Computed values

rhombohedral I6 K1 Mn1 Sn1 Tl1 in No. 146, on the lattice of TlAgMnSnI6 | DFT (PBEsol) | net magnetization: 0.5 μ_B/atom
tetragonal Ge2 Hf2 Ir1 in No. 127 | rSCAN (remark: doubtful: it includes the strain energy of another functional's geometry) | enthalpy of formation: -0.8 eV per atom
tetragonal Fe7 Ga1 N2 in No. 123 | DFT (PBEsol) | calculated density: 8.022 g/cm^3 | mean nearest-neighbor separation: 1.998 angstrom | unit-cell edge length a: 3.698 angstrom | unit-cell edge length c: 7.396 angstrom | mean distance d_avg of the 12 nearest atoms from the Ga site: 2.599 angstrom
orthorhombic Ag1 Al4 Co1 Ru3 in No. 42, +3.6% biaxial strain in the (001) plane | r2SCAN meta-GGA | net magnetization: 0.3 μ_B/atom
monoclinic Ag1 Au7 Cu1 Sn2 in No. 8, -1.5% uniaxial strain along [100] | PET-OMat-S (machine-learned potential) | E_strained − E_unstrained: 0.456 meV/atom | σ (uniaxial, tension positive): -0.484 GPa
Cd3SnS3Te in Amm2 | DFT (PBEsol) | cell volume per atom: 23 A^3/atom
Mn2Ni3Ge in P63/mmc | DFT (PBEsol) | average DOS within approximately ±0.4 eV of the Fermi level: 0.689 states/eV per atom | spin polarisation of the electronic states near the Fermi level: -23.02 % | modulus of rigidity (Hill average): 77.34 GPa | modulus of elasticity (Hill average): 201.2 GPa | second-order elastic constant C11: 281.5 GPa | second-order elastic constant C12: 90.10 GPa
Pu2O3 in P-3m1, +2.4% uniaxial strain along [11-20] | HSE06 hybrid DFT | maximum atom-resolved spin moment: 4.280 μ_B; vs lab value: unstrained Pu2O3 (P-3m1): ordered moment 0.6 μB (powder, for Pu, neutron diffraction below the Neel temperature of 19 K)